First-principles data

Calculations on a neutral Hg vacancy in CuHg2AlTe4 (I-42m) (Hg-rich) with r²SCAN+rVV10 yield a formation energy of 0.82 eV.
With r²SCAN+rVV10, we obtain for tetragonal Ag2BeGeTe4 (I-4) a ρ_calc of 5.94 g/cm3, an E_compound − E_competing phases of 1 meV per atom and a cohesive energy Ec of 3.20 eV/atom.
With r2SCAN meta-GGA, we obtain for hexagonal Ca6AuIn2 (P-62m) a highest magnetic moment on any atom of 0.15 Bohr magnetons, a μ_0M_s of 0.07 T and an absolute spin polarisation at the Fermi level of 23 %.
With r²SCAN+U, we obtain for Ag2NiCrF7 weberite (remark: the magnetic order is undecided) a net magnetic moment μ of 0.00 μB/atom.
With r²SCAN+rVV10, we obtain for monoclinic TaSe3 (P2_1/m) a net magnetic moment μ of 0.00 μB/atom.
When BaY2O4 (Pnma) is measured, the linear thermal expansion coefficient is 10.8 10⁻⁶/K (polycrystal, 88% dense, 300 to 1000 K, dilatometry). With r2SCAN meta-GGA, we obtain for BaY2O4 (Pnma) an αV/3 at 300 K (r2SCAN, full QHA) of 10.0 ppm/°C and a r²SCAN fraction of the positive part of CTE(300 K) compensated by modes with γi < 0 of 0.00 %.
With r2SCAN meta-GGA, we obtain for cubic HfCl (Fm-3m) a ρ_calc of 10.06 g/cm3, a cohesive energy Ec of 3.69 eV/atom and a DOS at the Fermi level of 0.754 per eV per atom.
With r2SCAN meta-GGA, we obtain for orthorhombic Li4PdSn (Cmcm) a net magnetic moment μ of 0.00 μB/atom.
In the lab, Mg2GeO4 (spinel, Fd-3m) shows an optical gap of 5.1 eV (film, spectroscopic ellipsometry). With HSE06 hybrid DFT, we obtain for γ-Mg2GeO4 a calculated minimum direct band gap of 5.22 eV.
Calculations on a neutral V_Pd center in tetragonal AgPd3S4 (P4_2/m) (Pd-rich) with r²SCAN+rVV10 yield a formation energy of 2.41 eV.
With r²SCAN+rVV10 for the defects, against the other code's G0W0 band edges, we obtain for Ba2MgMoO6 (Fm-3m) a p-type doping limit above the G0W0 VBM of 1.17 eV and an E_CBM(G0W0) − EF at the n-type doping limit of -0.57 eV.
With r2SCAN meta-GGA, we obtain for orthorhombic perovskite CaVO3(010) surface an adsorption energy of the undissociated H2 molecule with the r²SCAN meta-GGA of -0.11 eV.
With DD-r²SCANH with spin-orbit coupling, we obtain for mullite-type Bi2Al4O9 a DD-r²SCANH Eg(min. direct) − Eg(fundamental) of 0.00 eV.
Calculations on tetragonal Cu2Au5In (I4/mmm) with r2SCAN meta-GGA yield a cell volume per atom of 16.6 A^3/atom.
With r2SCAN meta-GGA, we obtain for tetragonal Mo3B2(111) surface (P4/mbm) a surface energy γ of 3.08 J m-2.
Calculations on inverse spinel MgIn2S4(011) surface (Imma) with DFT-LDA yield a surface energy γ of 0.69 J m-2.